| Crystal | Symmetry | Case | experimental value | Functional | Remark | Result |
|---|---|---|---|---|---|---|
| Ga3P2As | P3m1 | - | - | PET-OMat-S (machine-learned potential) | - | shear modulus (VRH average) 45.34 GPa; VRH-averaged elastic modulus E 111.7 GPa; C11 136.9 GPa; C12 40.31 GPa; C13 30.89 GPa; C33 148.0 GPa |
| Al1 Nb5 Ru7 Ti1 | Amm2 | - | - | PET-OMat-S (machine-learned potential) | - | lowest Γ-point phonon frequency excluding acoustic modes (imaginary reported as negative) -57.18 cm^-1 |
| Na1 Nb1 S2 | P63/mmc | - | volume 17.81 Å³/atom (diffraction) | PET-OMAD-S (machine-learned potential) | - | atomic volume 18 Å³ per atom |
| Al1 Cu1 S1 Se1 | R3m | -2.25% biaxial strain in the (11-20) plane | - | HSE06+D4 | doubtful: the step to a band edge, which was taken from another method's bands, may not hold here | calculated minimum direct band gap 1.089 eV |
| ZnIn5 | R32 | +0.5% biaxial strain in the (0001) plane | - | MACE-MPA-0 (machine-learned potential) | - | strain energy 0.114 meV per atom; average in-plane stress (σ_xx + σ_yy)/2 (tensile > 0) 0.150 GPa |
| Au3 S3 Sb1 | R3c | on the lattice of Ag3SbS3 | - | DFT (PBEsol) | - | ⟨d_NN⟩ 2.348 Å; mean distance between the gold site and the 3 closest atoms 2.556 Å |
| zinc-blende InP | F-43m | +2.4% biaxial strain in the (001) plane, other dimensions held | unstrained InP (F-43m): electron mass 0.077 m_e (conductivity) | DFT (PBEsol) | doubtful: the gap is so narrow that the bands may be inverted | electron effective mass m* 0.03 m₀ |
| wurtzite AlN | P63mc | -0.75% uniaxial strain along [11-20] | unstrained AlN (wurtzite, P63mc): band gap 6.2 eV (298 K) | GW (G0W0 from PBE) | - | calculated minimum direct band gap 5.842 eV |